First-principles data

PBE+D3(BJ) gives 2H-tungsten diselenide (at 0.5 GPa) a calculated minimum vertical band gap of 1.578 eV. Measurements on WSe2 (P63/mmc) find a smallest direct gap of 1.69 eV (as the energy of the A exciton, extrapolated to 0 K, by reflectance contrast spectroscopy, on a flake 20 nm thick).
HSEsol predicts that orthorhombic WMo2Si6 (space group C222) has a calculated minimum vertical band gap of 1.092 eV.
revPBE gives trigonal InAl2P3 (space group P3m1) a calculated minimum vertical band gap of 1.734 eV.
GGA-PBE gives Ag2S (space group Cmcm) (-1.2% biaxial strain in the (100) plane) a calculated minimum vertical band gap of 1.026 eV. As measured, unstrained Ag2S (P21/c) has a band gap of 1.1 eV.
r²SCAN predicts that a free-standing 2D crystal of PbSnCl4 (+4% uniaxial strain along a shortest lattice vector) has a calculated minimum vertical band gap of 3.284 eV.
LDA gives trigonal K3NaS2O8 (space group P-3m1) (+2.4% biaxial strain in the (10-10) plane) a calculated minimum vertical band gap of 5.223 eV.
PBE0@PBE predicts that KAu3S2 (space group C2/m) (+2.25% uniaxial strain along [001]) has a calculated minimum vertical band gap of 2.825 eV.
HSE predicts that trigonal MoSTe (space group P-3m1) has a calculated minimum vertical band gap of 1.847 eV.
r2SCAN+rVV10 gives trigonal ordered GaSe0.75S0.25 (space group P3m1) (-4.5% biaxial strain in the (0001) plane) a calculated minimum vertical band gap of 2.574 eV.
PBE+D3(BJ) gives In5AlP4As2 (space group Cm) (+3% biaxial strain in the (001) plane) a calculated minimum vertical band gap of 0.234 eV.
GGA-PBEsol gives tetragonal BaMoS4 (space group I4_1/a) (-2% uniaxial strain along [001]) a calculated minimum vertical band gap of 1.001 eV.
HSE predicts that cubic Rb3ScI6 (space group Fm-3m) (on the lattice of K3ScI6) has a calculated minimum vertical band gap of 3.644 eV.
GLLB-SC gives zinc-blende germanium carbide (+3% biaxial strain in the (001) plane) a calculated minimum vertical band gap of 3.345 eV.
HSE06@PBE predicts that tetragonal SrHfO3 (strontium hafnate) (space group P4/mbm) has a calculated minimum vertical band gap of 5.672 eV. In experiments on SrHfO3 (Pnma), the band gap is 6.1 eV (film, spectroscopic ellipsometry).
HSE06@PBE gives monoclinic Ga2Al2PAs3 (space group Cm) a calculated minimum vertical band gap of 1.608 eV.
GW (G₀W₀@PBE) gives AlN (space group Fm-3m) (at 6 GPa) a calculated minimum vertical band gap of 7.535 eV. When AlN (F-43m) is measured, the smallest direct gap is 5.93 eV (film, spectroscopic ellipsometry).
GGA-PBE predicts that wurtzite magnesium oxide has a calculated minimum vertical band gap of 3.409 eV. When MgO (Fm-3m) is measured, the band gap is 7.8 eV.
GGA-PBE gives ilmenite zinc metastannate a calculated minimum vertical band gap of 1.427 eV. When ZnSnO3 (R-3) is measured, the optical gap is 3.7 eV (at an unstated temperature, by optical absorption).
GFN1-xTB (tight binding) predicts that rhombohedral ordered Ge0.6Si0.4 (space group R-3m) (-1.2% biaxial strain in the (0001) plane) has a calculated minimum vertical band gap of 0.588 eV.
HSE06@PBE predicts that monoclinic GeSi2N4 (space group Pm) has a calculated minimum vertical band gap of 5.374 eV.
GW (G₀W₀@PBE) gives monoclinic hafnium oxide a calculated minimum vertical band gap of 5.711 eV. In the lab, it shows a smallest direct gap of 5.61 eV (monoclinic, powder, 300 K, diffuse reflectance).
HSE06@PBE predicts that rhombohedral ZnSiN2 (zinc silicon nitride) (space group R-3m) has a calculated minimum vertical band gap of 4.085 eV.
GW (G₀W₀@PBE) gives Y2ScGaN4 (space group P2/m) a calculated minimum vertical band gap of 1.064 eV.
HSE06+D3(BJ)-ATM predicts that orthorhombic Y2O3 (yttrium oxide) (space group Pbcn) has a calculated minimum vertical band gap of 6.003 eV. As measured, Y2O3 (bixbyite, Ia-3) has a band gap of 5.5 eV.